DFT results

## Ga3InP3As (space group P1)
PBEsol results
V/N: 22.0 A^3/atom

## Si4GeC3 (space group P-43m), H substituting for C, 8.33% H
r2SCAN results
mean density of states in a window of roughly ±0.4 eV centred on E_F: 0.062 states/eV per atom

## YInN2 (space group P4/mmm), (110) surface, 9.6 Å film
PW91 results
remark: doubtful: it includes the strain energy of another functional's geometry
surface energy: 0.79 J m-2

## Sc6InGa2N9 (space group P-31m)
LDA results
remark: doubtful
direction-averaged hole mass m_h (harmonic mean): 0.538 mₑ

## ScInN2 (space group Pmm2), substitutional C impurity at the N site (site 5 of 6), C doping level: 16.7%
PBEsol results
remark: doubtful
net spin magnetic moment per cell: 0.158 μ_B
largest on-site spin moment: 0.036 μ_B

## Na6ZnSn2(010) surface (space group C2/m), 8.1 Å thick layer
r2SCAN results
electron work function: 3.20 eV

## Au2PbP2 (space group Cmcm), (110) surface, 9.5 Å film
PBE results
electron work function: 4.52 eV

## WMo2(010) surface (space group Cmmm), 13.3 Å thick layer
PBEsol results
mean density of states in a window of roughly ±0.2 eV centred on E_F: 0.699 states/eV per atom

## BaPbZr2O6 (space group Pmm2)
r2SCAN results
V/N: 14.8 A^3/atom

## Pb2Si3Ge5 (space group Imm2)
PBEsol results
V/N: 24.7 A^3/atom

## NaYBi(100) surface (space group I4/mmm), 4.5 Å thick layer
WC results
remark: doubtful: it includes the strain energy of another functional's geometry
surface energy: 0.83 J m-2

## Ga2Al2P3Cl3, thin film exposing the (100) face, ~10 Å thick, indexed on the ordered crystal's axes, outermost P replaced by Sb
LDA results
calculated electronic band gap: 1.23 eV

## RuAl2B6 (space group R-3m), neutral B-on-Al antisite, 36-atom cell, from the pure elements
PBE results
defect formation enthalpy ΔH_f: 0.44 eV

## hafnium oxide(100) surface (space group P4_2/nmc), 19.7 Å thick layer
r2SCAN+D3(BJ)-ATM results
calculated smallest direct gap: 4.338 eV
measured: bulk HfO2 (monoclinic, P21/c): smallest direct gap = 5.61 eV (powder, 300 K, diffuse reflectance)

## In5P4As(100) surface (space group I-4m2), 8.5 Å thick layer
revPBE+D3(BJ) results
remark: doubtful: it includes the strain energy of another functional's geometry
surface energy: 0.83 J m-2

## SrCa3As2H2 (space group Fmmm)
PBE results
formation enthalpy: -0.88 eV/atom